Calculated properties

formula, space group, method, remark, result, expt.
FeSc2GaO6, P-6m2, r²SCAN+U, -, largest atomic moment 3.81 μB; magnetisation 0.00 T; lead of parallel spins over the best other order -224 meV per magnetic atom, -
ScTi6Cl16, P-3m1, r²SCAN+rVV10, the magnetic order is undecided, largest atomic moment 0.72 μB; magnetisation 0.02 T; size of the spin polarisation at Fermi level 98 %; lead of parallel spins over the best other order -12 meV per magnetic atom, -
Li2FeO3, Fddd, HSE06, -, largest atomic moment 3.16 μB; magnetisation 0.00 T; lead of parallel spins over the best other order -53 meV per magnetic atom, -
TiVO4, Pmn2_1, r²SCAN, the magnetic order is undecided, largest atomic moment 0.79 μB; magnetisation 0.19 T; lead of parallel spins over the best other order 0.0 meV per magnetic atom, -
RuAs, Pnma, r²SCAN, -, largest atomic moment 0.32 μB; magnetisation 0.00 T; size of the spin polarisation at Fermi level 0.0 %; lead of parallel spins over the best other order -13 meV per magnetic atom, -
Eu3PI3, Cc, r²SCAN+rVV10, -, largest atomic moment 6.91 μB; magnetisation 1.05 T; lead of parallel spins over the best other order 3 meV per magnetic atom, -
Ca2NiCoN2, Pmmm, r²SCAN, -, largest atomic moment 1.38 μB; magnetisation 0.00 T; lead of parallel spins over the best other order -142 meV per magnetic atom, -
KF3, Im-3, PBE, -, largest atomic moment 0.62 μB; magnetisation 0.26 T; size of the spin polarisation at Fermi level 100 %; lead of parallel spins over the best other order 0.0 meV per magnetic atom, -
Gd2Lu3P4, R-3m, r²SCAN+rVV10, -, largest atomic moment 7.14 μB; magnetisation 0.00 T; size of the spin polarisation at Fermi level 0.0 %; lead of parallel spins over the best other order -35.7 meV per magnetic atom, -
Rb3NiO2(O2)2, P1, r²SCAN+U, -, largest atomic moment 0.79 μB; magnetisation 0.12 T; lead of parallel spins over the best other order -4 meV per magnetic atom, -
K4V7SbO20, Pc, r²SCAN+U, the magnetic order is undecided, largest atomic moment 1.46 μB; magnetisation 0.10 T, -
Ba6Cr5SiO16, Imm2, r²SCAN+U, the magnetic order is undecided, largest atomic moment 2.31 μB; magnetisation 0.06 T; lead of parallel spins over the best other order -93 meV per magnetic atom, -
La2MnRhO6, P2_1/c, r²SCAN+U, -, largest atomic moment 3.31 μB; magnetisation 0.00 T; lead of parallel spins over the best other order -6.3 meV per magnetic atom, "LaRh0.5Mn0.5O3 (perovskite, partially B-site disordered, Pnma): saturation moment per atom 0.34 μB (film, 10 K, SQUID magnetometry)"
Ce2TcSi3, P6/mmm, PBE, -, largest atomic moment 0.35 μB; magnetisation 0.00 T; size of the spin polarisation at Fermi level 0.0 %; lead of parallel spins over the best other order -1 meV per magnetic atom, -
Ni2Pd3Au2O8, P-1, r²SCAN, the magnetic order is undecided, largest atomic moment 1.67 μB; magnetisation 0.11 T; lead of parallel spins over the best other order 0.0 meV per magnetic atom, -
Sr2MnPoO6, P2_1/c, r²SCAN+U, -, largest atomic moment 2.79 μB; magnetisation 0.00 T; lead of parallel spins over the best other order -20 meV per magnetic atom, -
Li2CaOs2O7, I4/mmm, r²SCAN, -, largest atomic moment 1.05 μB; magnetisation 0.00 T, -
BaPa2TiN5, Immm, HSE06, -, largest atomic moment 0.08 μB; magnetisation 0.02 T, -
MgZrCo4, F-43m, PBE, -, largest atomic moment 1.07 μB; magnetisation 0.53 T; size of the spin polarisation at Fermi level 55 %; lead of parallel spins over the best other order 21 meV per magnetic atom, -
Rb2NiP2, Imma, r²SCAN, the magnetic order is undecided, largest atomic moment 0.20 μB, -
Li2CrSe2, I-42d, r²SCAN+rVV10, -, largest atomic moment 3.45 μB; magnetisation 0.44 T; size of the spin polarisation at Fermi level 100 %; lead of parallel spins over the best other order 28 meV per magnetic atom, -
Na4Ni2O5, C2, r²SCAN, -, largest atomic moment 1.74 μB; magnetisation 0.00 T; lead of parallel spins over the best other order -78 meV per magnetic atom, -
Sc16Ge7Si6, P2/m, r²SCAN, the magnetic order is undecided, largest atomic moment 0.26 μB; magnetisation 0.08 T; size of the spin polarisation at Fermi level 1 %, -
Ra4FeO5, Cmcm, r²SCAN+U, -, largest atomic moment 3.34 μB; magnetisation 0.00 T; lead of parallel spins over the best other order -55 meV per magnetic atom, -
Li3Co5O8, C2/m, r²SCAN+U, -, largest atomic moment 0.94 μB; magnetisation 0.17 T; lead of parallel spins over the best other order 4 meV per magnetic atom, -
K3Ti2F9, C2, r²SCAN+U, the magnetic order is undecided, largest atomic moment 0.69 μB; magnetisation 0.11 T; lead of parallel spins over the best other order 0.0 meV per magnetic atom, -
MnFeF6, C2/c, r²SCANh, -, largest atomic moment 4.07 μB; magnetisation 0.00 T; lead of parallel spins over the best other order -59 meV per magnetic atom, -
LiMn(TeO3)2, P2_1/c, PBE, -, largest atomic moment 3.14 μB; magnetisation 0.00 T; lead of parallel spins over the best other order -2 meV per magnetic atom, -
Mn2Cr2VSe6, R-3, r²SCAN, -, largest atomic moment 4.29 μB; magnetisation 0.69 T; lead of parallel spins over the best other order -59.6 meV per magnetic atom, -
NiInCl3, P63/mmc, r²SCAN+U+rVV10, -, largest atomic moment 1.65 μB; magnetisation 0.00 T; lead of parallel spins over the best other order -9 meV per magnetic atom, -
CrRu2O6, P4_2/mnm, r²SCAN+U, -, largest atomic moment 2.33 μB; magnetisation 0.00 T; size of the spin polarisation at Fermi level 0.0 %; lead of parallel spins over the best other order -79 meV per magnetic atom, -
Mg3MnO4, Pm-3m, r²SCAN+rVV10, -, largest atomic moment 4.07 μB; magnetisation 0.00 T; lead of parallel spins over the best other order -123 meV per magnetic atom, -